First-principles data

Pd3Pt3Si2 (Pmmm) by DFT-PBEsol => formation energy -0.4 eV per atom
GeSiO4 (P21) by DFT (r2SCAN) (remark: doubtful: it includes the strain energy of another functional's geometry) => formation energy -2.4 eV per atom
GeSe, sheet, +1.5% biaxial strain in its plane by r2SCAN+rVV10 => ionization energy 4.9 eV
Sc2O3 (P-3m1), +2.4% uniaxial strain along [11-20] by DFT-PBEsol => V/N 11 Å³ per atom [experimental value: unstrained Sc2O3 (Ia-3): volume 11.80 Å³/atom (diffraction)]